{"compound": "CsYCdSe3", "space_group": "Cmcm", "method": "r²SCAN+D3", "unit-cell edge length a [angstrom]": 4.247, "b-axis lattice constant [angstrom]": 15.872, "unit-cell edge length c [angstrom]": 11.098, "experimental value": "a = 4.239, b = 15.819, c = 11.064 Å (153 K, diffraction, on the paper's own axes)"}
{"compound": "YNiSi3", "space_group": "Cmmm", "method": "optB86b-vdW", "V/N [Å³ per atom]": 16.2, "experimental value": "YNiSi3 (Amm2): volume = 16.59 Å³/atom (diffraction)"}
{"compound": "spinel cadmium chromium selenide", "method": "AM05", "V/N [Å³ per atom]": 21.9, "experimental value": "volume = 22.07 Å³/atom (diffraction)"}
{"compound": "rock-salt titanium nitride", "space_group": "Fm-3m", "method": "r²SCAN-L", "remark": "without LO-TO splitting", "highest-frequency Γ mode without LO–TO splitting [cm^-1]": 518}
{"compound": "lithium tetraborate", "space_group": "I41cd", "method": "revPBE", "electronic dielectric constant": 2.46}
{"compound": "ErCl3", "space_group": "C2/m", "method": "vdW-DF2", "V/N [Å³ per atom]": 31.3}
{"compound": "Pt2Si", "space_group": "I4/mmm", "method": "OFR2", "E_form [eV/atom]": -0.72, "experimental value": "formation enthalpy = -213 kJ/mol (298 K)"}
{"compound": "face-centered cubic gold", "method": "PBE+D3", "elastic modulus C33 [GPa]": 182, "elastic modulus C44 [GPa]": 36.6, "elastic modulus C66 [GPa]": 36.6, "experimental value": "C44 = 42 GPa (fcc)"}
{"compound": "K4Si23", "space_group": "Pm-3n", "method": "MS2", "E_form [eV/atom]": 0.01}
{"compound": "rhombohedral antimony telluride", "method": "SCAN", "orientation-averaged shear modulus G [GPa]": 11.5, "polycrystalline elastic modulus E [GPa]": 27.9, "isotropic Poisson's ratio": 0.215, "elastic modulus C11 [GPa]": 62.6, "elastic modulus C12 [GPa]": 18.2, "elastic modulus C13 [GPa]": 6.5, "experimental value": "shear modulus = 18 GPa (polycrystal, 300 K, resonant ultrasound), Young's modulus = 45 GPa (polycrystal, 300 K, resonant ultrasound)"}
{"compound": "copper(I) fluoride", "space_group": "F-43m", "method": "B3LYP", "calculated energy gap [eV]": 0.79}
{"compound": "LiCu3TiS4", "space_group": "P-43m", "method": "PBE0", "E_form [eV/atom]": -1.00}
{"compound": "orthorhombic copper cadmium germanium sulfide", "system": "on the r2SCAN structure", "method": "HSE06 with spin-orbit coupling", "calculated lowest direct bandgap [eV]": 1.67, "experimental value": "band gap = 2.0 eV (wurtz-stannite, 300 K, average or recommended value)"}
{"compound": "magnesium chromite", "space_group": "Fd-3m", "method": "DFT (r2SCAN)", "E_form [eV/atom]": -2.66, "experimental value": "formation enthalpy = -1784 kJ/mol (298.15 K, assessed experimental thermochemistry)"}
{"compound": "Lu5Si3", "space_group": "P63/mcm", "method": "hybrid DFT (HSE06)", "E_form [eV/atom]": -0.76}
{"compound": "AlB2-type zirconium diboride", "space_group": "P6/mmm", "method": "hybrid DFT (HSE06)", "V/N [Å³ per atom]": 10.2, "experimental value": "volume = 10.18 Å³/atom (diffraction)"}